compound & symmetry & case & method & remark & result & experiment \\
\hline
Ca4Al6O13 & I-43m & neutral Ca vacancy, 46-atom cell & DFT-LDA & - & total spin magnetic moment of the cell 2 μB; largest single-site spin moment (m_max) 0.667 μB & - \\
ordered Mg0.25Cd0.75S & #11 & (0 1 0) surface plane, d_slab = 7.6 Å & r2SCAN meta-GGA & - & E_vac − E_CBM 4.41 eV & - \\
ordered W0.5Mo0.5Te2 & #31 & - & optB86b-vdW & - & D(E) averaged from about 0.4 eV below to about 0.4 eV above E_F 0.332 states/eV per atom & - \\
WGeSi & I4mm & Mo substituting for W, 1 in 9 & GGA-PBE & - & D(E) averaged from about 0.4 eV below to about 0.4 eV above E_F 0.196 states/eV per atom & - \\
O4RuTi & #65 & (0 1 0) surface plane, d_slab = 10.0 Å & GGA-PBE & - & D(E) averaged from about 0.2 eV below to about 0.2 eV above E_F 0.479 states/eV per atom; spin polarization around the Fermi energy -21.12 %; largest single-site spin moment (m_max) 0.846 μB & - \\
K2O2Pd & #71 & (0 1 0) surface plane, d_slab = 7.9 Å & GGA-PBEsol & - & IP 2.27 eV & - \\
ordered Ga0.5Al0.5Sb & #160 & (11-20) surface plane, d_slab = 4.3 Å & PBE+D3(BJ) & - & E_vac − E_CBM 3.76 eV & - \\
AuBe5-type ZrNi5 & F-43m & Au substituting for Ni (16-fold site), 1 in 20 & PW91 & - & total spin magnetic moment of the cell 0.009 μB; largest single-site spin moment (m_max) 0.002 μB & - \\
BaNaP & #189 & (10-10) surface plane, d_slab = 20.4 Å & GGA-PBE & - & IP 2.31 eV & - \\
SnSi2GeO8 & Pmmm & - & GGA-PBEsol & - & volume per atom 9.4 Å^3/atom & - \\
ordered Si1.5Ge0.5C & #119 & - & r2SCAN meta-GGA & - & lattice parameter a 3.302 Å; unit-cell parameter c 14.56 Å & - \\
Ba4CdO6Sr & #47 & - & GGA-PBEsol & - & electron effective mass m* 0.44 mₑ & - \\
Al2TeSe & - & sheet & r2SCAN meta-GGA & doubtful & E_vac − E_CBM 3.57 eV & - \\
LaNi2Pt3 & Cmmm & - & SevenNet-l3i5 (machine-learned potential) & - & K_0 151 GPa & - \\
Na3AsSe4 & P-421c & - & GGA-PBE & - & ΔH_f -0.70 eV/atom & - \\
CoRuSi2 & #4 & - & GGA-PBE & - & shortest interatomic distance 2.324 Å & - \\
tungsten monophosphide & #187 & (11-20) surface plane, d_slab = 11.3 Å & GGA-PBE & - & electron work function 4.75 eV & - \\
ordered Si2.25Ge0.75N4 & #1 & carbon replacing nitrogen (site 3 of 16), sublattice concentration 1/16 & DFT-LDA & - & lattice parameter a 5.727 Å; b 7.841 Å; unit-cell parameter c 7.928 Å; average of the 3 shortest interatomic distances from the doping site 1.820 Å; change in cell volume per atom 1.499 % & - \\
LiNiO7P2 & #5 & neutral oxygen vacancy (site 2 of 4), supercell of 33 atoms & HSE06 hybrid DFT & - & total spin magnetic moment of the cell 5 μB; largest single-site spin moment (m_max) 1.738 μB & - \\
gallium mononitride & - & (10-10) surface plane, d_slab = 13.9 Å & GGA-PBE & - & calculated energy gap 1.49 eV & bulk GaN (wurtzite, P63mc): band gap = 3.3 eV \\
YAs & I4/mmm & - & GGA-PBE & - & volume per atom 24.7 Å^3/atom & YAs (Fm-3m): volume = 24.21 Å³/atom (diffraction) \\
ordered Sn0.25Si0.25Ge0.5 & #6 & - & vdW-DF-C09 & - & D(E) averaged from about 0.4 eV below to about 0.4 eV above E_F 0.071 states/eV per atom & - \\
tetragonal perovskite lead(II) titanate & - & - & GGA-PBE & - & relative permittivity ε_r (electronic contribution, averaged over directions) 6.151; directionally averaged long-wavelength refractive index 2.480 & electronic permittivity = 6.25, refractive index = 2.75 (tetragonal, at 589 nm) \\
AgCu & #129 & (1 1 0) surface plane, d_slab = 7.9 Å & r2SCAN meta-GGA & doubtful: the k-mesh, or the interpolation on it, may be too coarse & D(E) averaged from about 0.2 eV below to about 0.2 eV above E_F 0.341 states/eV per atom & - \\